First-principles data

## W5Si3-type Cr₅Si₃
r2SCAN results
volume: 12.2 Å³ per atom
experiment: volume = 12.18 Å³/atom (diffraction)

## In5Te (space group P-1)
r²SCAN+rVV10 results
volume: 27.6 Å³ per atom

## SrC₂O₂N₂ (space group R3c)
r2SCAN results
volume: 12.2 Å³ per atom
experiment: volume = 12.28 Å³/atom (diffraction)

## Sc3GaO6 (space group Ia-3)
r²SCAN+U results
volume: 11.4 Å³ per atom

## Fe₂Ge₃ (space group R-3c)
r2SCAN results
volume: 15.6 Å³ per atom

## ScHfSi₂ (space group Amm2)
r2SCAN results
volume: 17.4 Å³ per atom

## ordered CuIn₀.₅Al₀.₅Se₂ (space group I-4)
r²SCAN+rVV10 results
volume: 22.8 Å³ per atom

## 2H-AgNiO₂ (space group P6₃/mmc)
r2SCAN results
volume: 11.3 Å³ per atom
experiment: AgNiO2 (R-3m): volume = 11.45 Å³/atom (diffraction)

## Mn₂Ni₅Ge (space group Pbam)
r2SCAN results
volume: 11.6 Å³ per atom

## Tm₃Rh₄Cd (space group R-3m)
r2SCAN results
volume: 18.0 Å³ per atom

## Mg₂SiO₄ (space group Fd-3m)
HSE06 results
volume: 9.3 Å³ per atom
experiment: volume = 9.36 Å³/atom (diffraction)

## YMn₂Ge₂ (space group I4/mmm)
r2SCAN results
volume: 18.1 Å³ per atom